Calculated properties

At the PBE level, Ga2AlP2As (P3m1) shows a polycrystalline shear wave velocity of 3.465 km s⁻¹ and a Debye temperature (elastic) of 409.6 K. According to PBEsol, Ba3Y2O6 (I4/mmm) (remark: doubtful) has a cell length c of 21.23 Å. At the PET-OMAD-S (machine-learned potential) level, VNbN2 (Pmm2) (remark: without LO-TO splitting) shows an ω_max(Γ) of 613 cm-1. At the PBEsol level, HfZrN2 (Pmmn) shows a volumetric mass density of 10.67 g/cm³ and a mean nearest-neighbor separation of 2.251 Å. At the LDA level, Ru9Rh (P-6m2) (-3% biaxial strain in the (0001) plane) shows a D(E) averaged from about 0.2 eV below to about 0.2 eV above E_F of 0.799 states/eV per atom. According to HSE06@PBE, Nb3O7F (Cmmm) has a theoretical band-gap energy of 3.50 eV. Measurements on Nb3O7F (Cmmm) find a band gap of 3.39 eV (powder, UV-Vis diffuse reflectance). At the SevenNet-0 (machine-learned potential) level, HgMg7Te8 (Pm) shows a G_VRH of 11.84 GPa, a Young's modulus E in the Hill approximation of 31.99 GPa, a Poisson's ratio (Hill) of 0.351, an aggregate compressional wave velocity V_P of 3.523 km s⁻¹, a polycrystalline shear wave velocity of 1.689 km s⁻¹ and a Debye temperature (elastic) of 173.2 K. According to rev-vdW-DF2, Ag2HfMoF12 (Cmmm) (-2% uniaxial strain along [010]) has a volume of 15.4 Å^3/atom. At the PBEsol level, InAl5As6 (P3m1) (shear strain of +2.4% between the [1-100] and [11-20] directions) shows a lowest zone-center optical phonon frequency (negative if imaginary) of 34.88 cm-1. According to PET-MAD-S 1.6 (machine-learned potential), Hg2Cd4Se3Te3 (P3m1) has a formation energy from the elements of -0.51 eV per atom. At the LAK level, Mg3SSeTe (Imm2) (remark: doubtful) shows a hole effective mass (harmonic mean over directions) of 0.736 mₑ. At the PBEsol level, Cs2Cu2Cl3Br3 (Cm) (+0.8% uniaxial strain along [010]) shows a longest Cl–X distance (X = first-shell neighbor) of 2.513 Å. According to PBEsol, HfWCSi (R3m) (under uniaxial strain of +2% in the [1-100] direction) has a lattice parameter a of 3.237 Å, a cell length c of 18.85 Å, a volumetric mass density of 11.86 g/cm³, a mean nearest-neighbor separation of 2.276 Å, a shortest Si nearest-neighbour distance of 2.601 Å and a longest Si–X distance (X = first-shell neighbor) of 2.838 Å. At the PBEsol level, Cd2SeTe (R3m) (at a pressure of 3 GPa) (remark: doubtful) shows a volume of 29.4 Å^3/atom. At the SevenNet-l3i5+D3(BJ) (machine-learned potential) level, Zn2HfSnO6 (R3) (under uniaxial strain of +1% in the [11-20] direction) shows a volume of 11.6 Å^3/atom. According to PBEsol, SnWO5 (Pmn21) (at a pressure of 6 GPa) has a lattice parameter a of 3.766 Å, a unit-cell edge length b of 3.825 Å, a cell length c of 13.24 Å, a volumetric mass density of 6.661 g/cm³ and a mean nearest-neighbor separation of 1.874 Å. According to GW (G₀W₀@PBE), Al4Se3S (P3m1) has a theoretical band-gap energy of 2.02 eV. According to PBE+U, Rb2K2Mn2O5 (P21/c) has a highest spin moment of any atom of 3.980 μB. According to PBE, Ta3Nb3C2N4 (Pm) (-1% biaxial strain in the (010) plane) has a longest Ta–X distance (X = first-shell neighbor) of 2.187 Å and an out-of-plane strain ε_⊥ for the (010) orientation of 0.446 %. At the PET-MAD-S 1.6 (machine-learned potential) level, B2 RuNb (Pm-3m) (remark: without LO-TO splitting) shows an ω_max(Γ) of 177 cm-1. At the PBEsol level, Ti2SiGe (C2/m) (under biaxial strain of -1.2% in the (010) plane) shows a longest Ge–X distance (X = first-shell neighbor) of 3.022 Å and an out-of-plane strain ε_⊥ for the (010) orientation of 1.159 %. According to PBEsol, InGaAlAs3 (P3m1) has a single-crystal elastic constant C44 of 29.94 GPa, a Poisson's ratio (Hill) of 0.274, a hardness (Vickers, empirical estimate) of 5.178 GPa, an aggregate compressional wave velocity V_P of 4.732 km s⁻¹, a polycrystalline shear wave velocity of 2.641 km s⁻¹ and a Debye temperature (elastic) of 301.2 K. According to AM05, HfCo2 (Fd-3m) has a net spin moment of 0.19 μ_B/atom. At the PBE level, a two-dimensional structure of ZrS2 (biaxial in-plane strain ε = -2%) shows an E(ε) − E(0) of 10.13 meV atom⁻¹ and an average in-plane stress σ_2D (+ tensile, − compressive) of -1.967 N/m. According to BLYP, WTa (P21/m) has a volume of 17.6 Å^3/atom. At the PW91 level, BaTiCO (P3m1) shows a theoretical E_g (direct) of 1.295 eV. At the SevenNet-l3i5 (machine-learned potential) level, SnGeSiN4 (Pm) (under biaxial strain of -1% in the (100) plane) shows a volume of 13.1 Å^3/atom. According to LDA, B2 NiMn (Pm-3m) (-1% biaxial strain in the (001) plane) has a volume of 11.4 Å^3/atom. Measurements on unstrained NiMn (Pm-3m) find a volume of 13.23 Å³/atom (diffraction). At the PBE level, VSn2 (P6422) (+1.2% uniaxial strain along [0001]) shows a theoretical band-gap energy of 0.00 eV. At the r2SCAN level, Ba3CaF8 (Pm-3m) shows a theoretical E_g (direct) of 6.652 eV. At the PBEsol level, a two-dimensional structure of ZrSeTe (+2% in-plane uniaxial strain perpendicular to the shortest lattice vector, other dimensions fixed) shows a work function φ of 4.97 eV. According to MS2, Na2Ge2Cl3Br3 (P-4m2) has a theoretical band-gap energy of 0.38 eV.